PBE gives Ni2Cu3 [C2/m] (-2.4% biaxial strain in the (001) plane) (remark: doubtful) a density of states within about 0.2 eV of the Fermi level of 0.731 states/eV per atom.
PBEsol gives In6P3As2Sb [P-4m2] (+1.5% shear strain between [100] and [001]) a mean distance to the nearest neighbour of 2.595 Å, a shortest distance from Sb to its first shell of neighbours of 2.758 Å and a longest distance from Sb to its first shell of neighbours of 2.773 Å.
HSE03 gives a 2D sheet of BiSbSTe2 a calculated smallest direct gap of 1.654 eV.
HSE06 predicts that ordered Ge0.4Si0.6 [R-3m] has a calculated band gap of 0.96 eV.
LDA (VWN) predicts that rock-salt ZrN [Fm-3m] has a density of states within about 0.2 eV of the Fermi level of 0.327 states/eV per atom.
LDA gives NiPd [R-3m] a volume of 12.4 Å³/atom.
PBE+U gives CdCoPO5 [C2] a lattice constant a of 10.13 Å, a lattice constant b of 7.769 Å, a lattice constant c of 8.310 Å and a β of the conventional cell of 93.60 °.
PBEsol gives ordered Sn0.0625Ge0.0625Si0.875 [P-42m] (+3% uniaxial strain along [001]) (remark: doubtful: the gap is so narrow that the bands may be crossed or inverted) a calculated band gap of 0.12 eV.
SevenNet-l3i5 (machine-learned potential) gives L12 MnNi3 a bulk modulus of 181 GPa.
In the lab, ThCoGa4 (Cmcm) shows a band gap of 0 eV (metallic, no gap). r2SCAN gives ThCoGa4 [Cmcm] a calculated band gap of 0.00 eV.
GLLB-SC predicts that Sc2AlN3 [C2/c] (+1.5% biaxial strain in the (100) plane) has a calculated band gap of 1.96 eV.
PBEsol gives Al2PAs [Pmn21] a shear modulus (Hill average) of 42.56 GPa, a Young's modulus (Hill average) of 108.3 GPa, a Poisson's ratio (Hill average) of 0.273, a Vickers hardness (empirical estimate) of 6.426 GPa and a longitudinal speed of sound in a polycrystal of 6.663 km/s.
PBEsol predicts that AlTaO4 [P2_1] has an electron effective mass of 2.26 m_e.
optB88-vdW gives SnPb3Te4 [R3m] an electron effective mass of 0.16 m_e.
PBEsol gives K3Ca2SbO6 [Fddd] (-3.6% uniaxial strain along [010]) a longest distance from Ca to its first shell of neighbours of 2.470 Å and a mean transverse strain of 0.982 %.
PBE predicts that TiBiRu2O6 [R3] has a density of 7.688 g/cm³, a mean distance to the nearest neighbour of 2.027 Å, a lattice constant a of 5.218 Å, a lattice constant c of 15.25 Å and a mean distance from the Ru site to its first shell of neighbours of 2.105 Å.
PBEsol0 gives SnSSe [C2/m] (+2% uniaxial strain along [010], other dimensions held) a calculated smallest direct gap of 2.119 eV.
PBE predicts that ordered VSn0.5Ge0.5 [Pmmm] (at 12 GPa) has a density of states within about 0.2 eV of the Fermi level of 0.781 states/eV per atom and a mean Fermi velocity of 3.804 10⁵ m/s.
rigid-ion Morse (force field) predicts that SnTiSi2O8 [Pmmm] has a bulk modulus of 262 GPa.
PBEsol predicts that Hf2NbVO8 [Cmm2] (-3% uniaxial strain along [100], other dimensions held) has a magnetic moment of 0.17 μB/atom.
PBE+D3(BJ) predicts that chalcopyrite CuGaSe2 (+2.4% biaxial strain in the (001) plane) has an energy relative to the unstrained cell of 5.840 meV/atom and a mean in-plane stress, positive in tension of 1.723 GPa.
As measured, unstrained PbF2 (phase not stated) has a static permittivity of 26.3 (298 K). PBEsol predicts that α-PbF2 [Pnma] (+3.6% biaxial strain in the (001) plane, other dimensions held) has a static dielectric constant of 51.3.
LDA gives Na4CuO3 [Cc] a volume of 13.4 Å³/atom.
PBE predicts that chalcopyrite ZnSnAs2 (at 1.5 GPa) has a lowest optical phonon at the zone centre (negative if imaginary) of 59.01 cm⁻¹.